{"compound": "orthorhombic SiO2", "space_group": "P212121", "method": "BKS (force field)", "cell volume per atom [Å3/atom]": 13.2, "observed": "SiO2 (P3221): volume = 13.03 Å³/atom (diffraction)"}